Computed values

We ran HSE06 hybrid DFT on Pd3Si2 [R-3m] and found that its density of states N(E) averaged over approximately EF ± 0.2 eV is 0.363 states/eV per atom.
We ran r2SCAN meta-GGA on C2Si2Ta3V [#6] (remark: doubtful: the average over energy may be far from the value at the Fermi level itself, and can even change the other way) and found that its density of states N(E) averaged over approximately EF ± 0.2 eV is 0.472 states/eV per atom.
When rock salt NZr (under biaxial strain of +3% in the (111) plane) is calculated with TM, the density of states N(E) averaged over approximately EF ± 0.2 eV is 0.334 states/eV per atom, the average Fermi velocity is 9.832 10⁵ m/s, the orientationally averaged unscreened plasma frequency is 8.398 eV, the intraband plasma frequency ωp (E ∥ ab) is 8.344 eV, the Drude plasma energy ħω_p along the c axis is 8.504 eV and the product of resistivity and electron mean free path, averaged over directions is 7.069 10⁻¹⁶ Ω m². Experimentally, NZr (Fm-3m) has a plasma energy of 8.07 eV (film, 295 K, Drude-Lorentz fit to published optical spectra), a plasma energy of 7.66 eV (film, 295 K, Drude-Lorentz fit to published optical spectra) and a plasma energy of 7.35 eV (film, 295 K, Drude-Lorentz fit to published optical spectra).
We ran rev-vdW-DF2 on S2Se4W2Zr [#5] and found that its density of states N(E) averaged over approximately EF ± 0.2 eV is 0.682 states/eV per atom.
We ran MGGAC on CsLiZnF6 [P312] (+4.5% shear strain between [11-20] and [1-100]) and found that its density of states N(E) averaged over approximately EF ± 0.2 eV is 1.120 states/eV per atom.
When RhNi2Zn3 intermetallic [#123] is calculated with HSE06 hybrid DFT, the density of states N(E) averaged over approximately EF ± 0.2 eV is 0.233 states/eV per atom.
When TaNiGe (tantalum nickel germanide) [#189] is calculated with DFT-LDA, the density of states N(E) averaged over approximately EF ± 0.2 eV is 0.741 states/eV per atom.
We ran PBEsol+D3 on Ag2CdPbS2Se2 [#42] (shear strain of +1.2% between the [100] and [010] directions) and found that its density of states N(E) averaged over approximately EF ± 0.2 eV is 0.166 states/eV per atom.
When Mg2PdPtSi4Sr2 [#21] ((100) plane strained biaxially by +2.25%, remaining dimensions unchanged) is calculated with r2SCAN meta-GGA, the density of states N(E) averaged over approximately EF ± 0.2 eV is 0.317 states/eV per atom, the strain-induced change in total energy is 12.23 meV per atom and the average in-plane normal stress (+ tensile, − compressive) is 4.231 GPa.
When TaNbVW intermetallic [#216] is calculated with AM05, the density of states N(E) averaged over approximately EF ± 0.2 eV is 1.162 states/eV per atom and the average Fermi velocity is 5.251 10⁵ m/s.
When Mg2La2Pd intermetallic [#139] (under biaxial strain of -1.5% in the (001) plane) is calculated with r2SCAN+SOC, the density of states N(E) averaged over approximately EF ± 0.2 eV is 0.772 states/eV per atom and the average in-plane normal stress (+ tensile, − compressive) is -0.923 GPa.
When CHf3N3Zr [#156] is calculated with TPSS, the density of states N(E) averaged over approximately EF ± 0.2 eV is 0.250 states/eV per atom.